First-principles data

We ran PBEsol on rhombohedral Mo2NH (R-3m, no. 166) and found that its volume is 9.1 Å³/atom.
When hexagonal zinc thallium arsenide ZnTlAs (P6_3/mmc, no. 194) is calculated with r2SCAN, the volume is 25.4 Å³/atom.
When rhombohedral metaboric acid (R3, no. 146) (gap: G0W0) is calculated with the Bethe-Salpeter equation (on r2SCAN's bands), the binding energy of the lowest singlet exciton by the Bethe-Salpeter equation is 1.030 eV, the height of the first bright exciton above the lowest singlet is 0.000 meV, the separation of the lowest singlet from the first that isn't dark is 0.000 meV, the total oscillator strength of the first bright exciton is 1.22 per nm³, the best-polarised oscillator strength of the first bright exciton is 3.7 per nm³ and the height of the lowest singlet exciton above the lowest triplet is 118.0 meV.
We ran PBEsol on cubic magnesium cadmium arsenide MgCdAs (F-43m, no. 216) (wavelength: 800, thickness: 10) and found that its chroma C* is 20, its share of sunlight that a flat surface absorbs is 45 %, its transmittance of daylight through a film 10 nm thick is 41 %, its width of the hyperbolic range of photon energy is 0.00 eV and its contrast of the reflectance between polarisations at 800 nm is 0 points.
We ran r2SCAN+rVV10 on CsAuS (Cmcm) and found that its formation energy is -0.89 eV/atom.
When orthorhombic technetium phosphide TcP2 (Pnnm, no. 58) is calculated with r2SCAN, the highest vibration at Γ, without the longitudinal shift is 444 cm⁻¹, the lowest optical vibration is 85 cm⁻¹ and the root-mean-square frequency of the vibrations is 275 cm⁻¹.
We ran PBE, from the Fermi surface on cubic Zr-Os compound Zr3Os (Fm-3m, no. 225) and found that its mean plasma frequency is 6.37 eV.
We ran r2SCAN+rVV10 on Ge2SiH (P-1) and found that its hole mass in the heaviest direction is 46.71 mₑ, its holes' distance to the next band at their edge is 0.01 eV, its electrons' least distance to the next band, among the states near their edge is 0.02 eV, its holes' least distance to the next band, among the states near their edge is 0.00 eV, its distance from the electrons' edge to the other spin's is 0.00 eV and its distance from the holes' edge to the other spin's is 0.00 eV.
When hexagonal thorium rhodium silicide ThRh4Si6 (P-6m2, no. 187) is calculated with PBEsol with the coupling to phonons, the Sommerfeld coefficient γ is 13.18 mJ/(mol K²).
We ran linear response in PBEsol on LaH (Fm-3m) and found that its electron-phonon coupling λ is 0.26.
When triclinic Bi8GaB23S48 (P1, no. 1) is calculated with r2SCAN+rVV10, the density is 3.35 g/cm³, the energy above competing phases is 32 meV/atom and the cohesive energy is 4.40 eV/atom.
When hexagonal niobium nickel phosphide NbNiP2 (P6_3/mmc, no. 194) is calculated with r2SCAN, the volume is 14.5 Å³/atom. In the lab, NbNiP2 (Pnma) shows a volume of 13.78 Å³/atom (diffraction).
When Ba3Hf2SbO9 (P3m1) is calculated with r2SCAN with independent particles and HSE06's gap, at long wavelengths, the long-wave birefringence by independent particles is 0.013 and the long-wave refractive index by independent particles is 2.09.
We ran r2SCAN on KGa2AlF6 (Fm-3m) and found that its volume is 15.6 Å³/atom.
When PaPtP (P-6m2) (element: Pt) is calculated with r2SCAN, the mean screening shift of Pt 4f7/2 is 0.68 eV.
We ran r2SCAN on orthorhombic Ca-Mg-Ag compound CaMgAg (Pnma, no. 62) and found that its share of sunlight that a flat surface absorbs is 21 %, its plasmonic quality −ε1/ε2 at 350 nm is 1.56, its reflectance at 350 nm is 64 %, its transmittance of daylight through a film 10 nm thick is 40 % and its contrast of the reflectance between polarisations at 350 nm is 8 points.